First-principles data

crystal	space group	system	theory	remark	result	experiment
Cu2Ag4ZnO8	I4/mmm, #139	-	GAM	-	DOS within ~0.4 eV of EF 0.508 states/eV per atom	-
SrY2Sn9	P4/mmm, #123	In incorporated on the Sn sublattice (In_{Sn}) (site 1 of 4), 1 out of 18	r²SCAN	-	mean dopant-site bond length (CN = 12) 3.397 Å; relative change in volume per atom -0.190 %	-
Mg2Au3Bi (1 1 0)	P4/mmm, #123	7.1 Å thick film	GGA-PBEsol	-	surface energy σ 0.75 J/m²	-
Ag9ZnIn2	P4/mmm, #123	neutral vacant In site (Va_{In}), 24 atoms per supercell, pure elements as reference	r²SCAN	-	defect formation energy 0.81 eV	-
Pt4Pd5Ge4 (1 0 1)	I4/m, #87	3.7 Å thick film	r²SCAN	-	mean distance to the closest neighbouring atom 2.469 Å; film thickness (nucleus to nucleus) 2.801 Å; shortest nearest-neighbor distance 2.434 Å	-
Ta2O5	Pmmn, #59	Al incorporated on the Ta sublattice (Al_{Ta}), 25% Al doping	WC	-	calculated largest gap near EF 1.002 eV; calculated occupied-unoccupied gap 0.000 eV	undoped Ta2O5 (Amm2): band gap 4.0 eV (powder, diffuse reflectance)
MnN4H8Cl2	C2/m	C substituting for N, 1 in 12	r²SCAN	-	substitution energy E_sub 0.72 eV	-
BaLa4Mg	P4/mmm, #123	-	HSE	-	DOS within ~0.4 eV of EF 1.129 states/eV per atom	-
Sc8Ag4LiMg2Cu	Imm2	-	r²SCAN	-	DOS within ~0.4 eV of EF 0.892 states/eV per atom; excess enthalpy over a mechanical mixture of Amm2 Sc4Ag2MgCu and Amm2 Sc4Ag2LiMg 0.730 meV per atom	-
Ru2Co3Ni5Ag6	P1, #1	-	HSE	-	calculated band gap 0.00 eV	-
C54 TiSi2	Fddd, #70	-	DFT-LDA	-	DOS within ~0.4 eV of EF 0.376 states/eV per atom	-
Mg8Au3Bi2 (0 1 0)	Cmmm, #65	21.9 Å thick film	WC	doubtful: it includes the strain energy of another functional's geometry	surface energy σ 0.69 J/m²	-
RuMn3S6	R-3, #148	-	GGA-PBEsol	not the ground state	DOS within ~0.4 eV of EF 0.552 states/eV per atom; spin polarization near the Fermi level -12.70 %; maximum atom-resolved spin moment 2.308 Bohr magnetons	-
Mg3TiTa3N8	R-3m, #166	neutral antisite Ta on the Mg sublattice (Ta_{Mg}), 30-atom host supercell	r²SCAN	doubtful: the average over energy may be far from the value at the Fermi level itself, and can even change the other way	DOS within ~0.4 eV of EF 0.209 states/eV per atom	-
LaPtAlSi2 (1 0 0)	I4mm, #107	13.0 Å thick film	GGA-PBEsol	-	calculated band gap 0.00 eV	-
TaSeS	Cm, #8	-	HSE06+D3(BJ)	-	DOS within ~0.4 eV of EF 0.363 states/eV per atom; excess enthalpy over a mechanical mixture of R-3m TaS2 and R-3m TaSe2 0.506 meV per atom	-
VCr7 (1 0 0)	I4/mmm, #139	8.0 Å thick film	HSE	-	calculated band gap 0.00 eV	-
Ta2Ir2AlSb (1 1 0)	I-42d, #122	6.4 Å thick film	HSEsol	doubtful: it includes the strain energy of another functional's geometry	surface energy σ 2.62 J/m²	-
TiW2NbO8	Pmm2	-	HSEsol	doubtful: it relaxed to a cell whose proportions differ from the given one's by over 8%	DOS within ~0.4 eV of EF 0.333 states/eV per atom	-
InAlN2	Cm, #8	neutral vacant In site (Va_{In}) (site 2 of 3), 32-atom host supercell	GW (G₀W₀@r2SCAN)	-	calculated largest gap near EF 1.339 eV; calculated occupied-unoccupied gap 1.339 eV	Al0.5In0.5N (alloy, wurtzite, P63mc): optical gap 2.56 eV (film, sputtered on sapphire, degenerate n-type 10^20-10^21 cm-3, Burstein-Moss shifted)
TiCo2NiSi2	Pmn21	(100) surface, 7.2 Å film	r²SCAN	-	surface energy σ 2.42 J/m²	-
InAlAsSb	P3m1, #156	neutral antisite In on the Al sublattice (In_{Al}), 36-atom host supercell	r²SCAN	-	average outward relaxation of the first-neighbor shell around the defect 0.127 Å; greatest distance moved by any host atom 0.128 Å	-
La4Al3Ga	C2/m, #12	-	GGA-PBEsol	-	average volume per atom 25.1 A^3/atom	-
Na2In2SiS6	Cc, #9	Sb incorporated on the S sublattice (Sb_{S}) (site 1 of 6), 1 out of 24	DFT-LDA	doubtful: it includes the strain energy of another functional's geometry	substitution energy E_sub 2.69 eV	-